| compound | space group | case | measured | method | remark | result |
|---|---|---|---|---|---|---|
| tetragonal BeCN2 | I-4m2 | - | - | HSE06 | - | computed least direct gap 5.46 eV |
| monoclinic KGd(CO3)2 | C2/c | - | - | r2SCAN+U, at the ground state's structure | - | estimated depth of Ce³⁺'s 5d level below the conduction band 0.51 eV |
| triclinic In7GeV8O28 | P1 | - | - | r2SCAN+U | - | net moment 0.00 μB/atom |
| TiS3 | P21/m | - | volume 18.12 Å³/atom (293 K, diffraction) | HSE06+D3 | - | volume 17.3 Å³/atom |
| AgCdInS3 | Cc | carriers: holes | - | HSE06 with spin-orbit coupling where it matters, at 300 K | - | density-of-states mass of the holes in HSE06 1.53 mₑ |
| triclinic Ga7Ti8IrF48 | P-1 | - | - | r2SCAN+U | the magnetic order is undecided | net moment 0.12 μB/atom |
| trigonal Sn2As2Te5 | P-3m1 | - | - | optB86b-vdW | - | net moment 0.00 μB/atom |
| orthorhombic ZrWSi | Pnma | - | - | r2SCAN | - | shear modulus 114 GPa; Young's modulus 288 GPa |
| cubic Pd3Se4 | Fd-3m | (111) facet | - | r2SCAN | - | adsorption energy of S by r2SCAN 0.03 eV |
| triclinic K2Y2B2P4O16(OH)2 | P-1 | - | - | DD-RSH-CAM with spin-orbit coupling | - | computed excess of the least direct gap over the band gap by DD-RSH-CAM 0.03 eV |
| cubic LiPt7 | Fm-3m | - | volume 14.41 Å³/atom (diffraction) | LDA | - | volume 14.3 Å³/atom |
| monoclinic SiC6P2H18Cl4 | P2_1/c | (11-2) facet | - | r2SCAN+rVV10 | - | surface energy 0.15 J/m2 |
| tetragonal ScZr2Si2 | P4/mbm | (310) facet | - | r2SCAN | - | surface energy 1.85 J/m2 |
| tetragonal ordered Zr0.5Ti1.5Ge | I4mm | (001) facet | - | r2SCAN | - | surface energy 1.60 J/m2 |
| orthorhombic RbBiClF3 | Pbca | - | - | r2SCAN | - | volume 20.2 Å³/atom |
| PbB4O7 | Pmn21 | - | - | r2SCAN | - | depth of the self-trapped hole's level 1.71 eV; hole self-trapping energy 0.31 eV |